DFT results

Within HSE06, orthorhombic CaHfO$_3$ in Pnma, #62 is found to have a theoretical bandgap of 6.15 eV.
Within r²SCAN with independent particles and HSE06's gap, at long wavelengths, Hg3TiMoO2F8 in P1 is found to have an IPA birefringence Δn(0) in the static limit of 0.484 and a static refractive index in the independent-particle approximation of 1.96.
Within PBEsol, Li2SnGeS4 in Cm is found to have a total magnetic moment per atom of 0.00 μB per atom.
Within r2SCAN, TiNiSi-type NbOsSi is found to have a R(58.4 nm) from TDDFT of 31.4 %, a R(30.4 nm) from TDDFT of 2.48 %, a TDDFT absorption depth at 58.4 nm of 8.3 nm and a TDDFT absorption depth at 30.4 nm of 9.6 nm.
Ag2HgI4 in P21 was studied in r2SCAN, where its theoretical density equals 5.61 g/cm^3 and its cohesive energy equals 1.92 eV per atom. As measured, Ag2HgI4 (I-4) has a density of 6.1 g/cm³ (298 K).
Cu$_3$Tl$_3$In$_2$Ga$_8$ in P4/mmm, #123 (spin polarisation off) was studied in r2SCAN, where its average volume per atom equals 20.6 Å³ per atom.
vulcanite CuTe in Pmmn was studied in r2SCAN, where its enthalpy of formation equals -0.08 eV per atom. Experiment gives it a formation enthalpy of -23.5 kJ/mol (give or take 0.016, at 298 K, from the electromotive force of cells).
Within r2SCAN, LiV$_3$N$_4$ in Cmmm, #65 is found to have a bulk elastic modulus of 238 GPa.
Within r²SCAN+rVV10, GaOBr in Pca2$_1$, #29 is found to have a conduction-band density of states effective mass of 0.371 m0, a minimum directional electron effective mass of 0.345 m0, a maximum directional electron effective mass of 0.405 m0, a CB to CB+1 separation ΔE at the CBM k-point of 2.94 eV, a hole density-of-states effective mass of 3.013 m0 and a hole effective mass in the lightest direction of 1.07 m0.
Nb$_9$C$_8$ in P$\bar{3}$1m, #162 (wavelength: 633, thickness: 10) was studied in PBEsol, where its mean absorption cross section per unit volume of a small sphere in water at wavelengths from 400 to 700 nm equals 16.5 μm² per μm³, its mean absorption cross section per unit volume of a small sphere in water at wavelengths from 700 to 1350 nm equals 4.0 μm² per μm³ and its avg. imaginary dielectric constant from band-to-band transitions (800–2500 nm) equals 58.6.
Within G0W0 with spin-orbit coupling, AgScS$_2$ in Fd$\bar{3}$m, #227 is found to have a theoretical bandgap of 2.66 eV.
LaAc$_4$ in P6$_3$/mmc, #194 was studied in r²SCAN+rVV10, where its average volume per atom equals 43.0 Å³ per atom.